DFT results

Task: estimate the PBE result for NbNi3P2 in Pm.
Answer: largest local magnetic moment (spin contribution) 0.000 μ_B

Q: What does PBE give for hexagonal HfTaFe4 in P6_3mc ((0001)-plane biaxial strain: +0.75%)?
A: The average volume per atom is 13.7 Å³/atom.

Task: estimate the PBEsol result for Ga3PAsSb in Cm.
Answer: ρ 5.138 g/cm^3, average distance from each atom to its closest neighbor 2.421 Å, a-axis lattice constant 13.43 Å, lattice constant b 4.056 Å, c lattice constant 5.726 Å and lattice angle β of the conventional cell 115.2 degrees

Task: estimate the WC result for a sheet of Ge2SbScSe5 (+2% biaxial strain in its plane) (remark: doubtful).
Answer: conduction band minimum below the vacuum level 4.62 eV

Task: estimate the r2SCAN result for a two-dimensional (2D) nanosheet of ordered MoS0.5Se1.5.
Answer: a-axis lattice constant 3.285 Å, lattice constant b 5.685 Å, average distance from each atom to its closest neighbor 2.468 Å and vertical distance between the top and bottom atoms 3.364 Å

Q: What does PBEsol+SOC give for Ag in Im-3m?
A: The average volume per atom is 16.7 Å³/atom.
In the lab, Ag (Fm-3m) shows a volume of 17.06 Å³/atom (diffraction).

Task: estimate the PBE result for hexagonal Ni2BiSb in P-6m2 (at the lattice parameters of Pd2BiSb).
Answer: density of states within about 0.2 eV of the Fermi energy 0.781 states/eV per atom and Fermi velocity averaged over the Fermi surface 4.930 10⁵ m/s

Task: estimate the PET-MAD-S 1.6 (machine-learned potential) result for InAlAsP in Pmm2 (-3% biaxial strain in the (001) plane, other dimensions held).
Answer: E(ε) − E(0) 21.75 meV atom⁻¹ and average in-plane stress (tensile positive) -5.082 GPa

Task: estimate the LDA result for trigonal Ge2InSbTe5 in P3m1.
Answer: density of states within about 0.2 eV of the Fermi energy 0.325 states/eV per atom

Task: estimate the PET-OMat-S (machine-learned potential) result for trigonal Ta2NbVSi2 in P3m1 (remark: without LO-TO splitting).
Answer: highest-frequency Γ mode without LO–TO splitting 419 cm⁻¹

Q: What does PET-MAD-S 1.6 (machine-learned potential) give for SnGeSi4 in P3m1?
A: The E_f is 0.10 eV/atom.

Q: What does PBEsol give for orthorhombic ZnSiO3 (zinc metasilicate) in Ibam (starting from the Ibam structure)?
A: The E_f is -2.29 eV/atom.
When ZnSiO3 (phase not stated) is measured, the formation enthalpy is -1260 kJ/mol, or -2.612 eV/atom (298 K).

Task: estimate the optB86b-vdW result for monoclinic HfZr5N6 in P2/m.
Answer: calculated band gap Eg 0.00 eV

Task: estimate the rev-vdW-DF2 result for rhombohedral TaSi4C2Ge3 in R3m.
Answer: E_f 0.25 eV/atom

Q: What does PET-OMat-S+D3(BJ) (machine-learned potential) give for a two-dimensional (2D) nanosheet of GaTe (gallium monotelluride)?
A: The lowest zone-center optical phonon frequency (negative if imaginary) is 41.27 cm⁻¹.

Q: What does AM05 give for hexagonal MnBi (manganese bismuthide) in P6_3/mmc ((11-20)-plane biaxial strain: -1.5%)?
A: The average volume per atom is 21.4 Å³/atom.